Within PBE, HfZr4Ti3Si8 in Pm (+0.75% biaxial strain in the (001) plane) is found to have a mean atomic volume of 16.8 Å³ per atom. BaMnPBi in I4/mmm was studied in PET-OMat-S (machine-learned potential), where its mean atomic volume equals 27.5 Å³ per atom. Within PBEsol, trigonal Pb3C2Ge in P3m1, No. 156 (under an applied pressure of 3 GPa) is found to have a mean atomic volume of 20.9 Å³ per atom. Within PBEsol, monoclinic AlSbP2Br2 in P2/m, No. 10 (under an applied pressure of 3 GPa) is found to have a mean atomic volume of 21.9 Å³ per atom. cubic PbCaNbSnO6 in F-43m, No. 216 was studied in SevenNet-0 (machine-learned potential), where its mean atomic volume equals 13.8 Å³ per atom. Within rigid-ion Morse (force field), delafossite copper aluminum oxide in R-3m, No. 166 (under biaxial strain of -1.6% in the (0001) plane) is found to have a mean atomic volume of 9.5 Å³ per atom. In the lab, unstrained CuAlO2 (R-3m) shows a volume of 10.04 Å³/atom (diffraction). rhombohedral Li2NbBiO6 in R-3, No. 148 (under biaxial strain of -2% in the (11-20) plane) was studied in PET-MAD-S 1.6 (machine-learned potential), where its mean atomic volume equals 10.9 Å³ per atom. trigonal Y3ScIn4Ga4N12 in P3m1, No. 156 was studied in PBEsol, where its mean atomic volume equals 11.8 Å³ per atom.